Crystal	Symmetry	Case	observed	Method	Result
KAuS	Cmcm, #63	uniaxial [001] strain of -0.8%	KAuS (Cmcm): a = 6.304, b = 7.85, c = 6.52 Å (diffraction, on the paper's own axes)	PBEsol	unit cell dimension a 6.270 Å; unit-cell parameter b 7.884 Å; unit-cell edge length c 6.505 Å; density ρ 5.538 g/cm³; mean nearest-neighbour (NN) spacing 2.602 Å; shortest K nearest-neighbour distance 3.195 Å
purple plague (gold dialuminide)	Fm3̄m, #225	uniaxial [001] strain of -1.5%	unstrained AuAl2 (Fm-3m): volume 18.00 Å³/atom (diffraction)	PBEsol	average volume per atom 17.9 Å³ per atom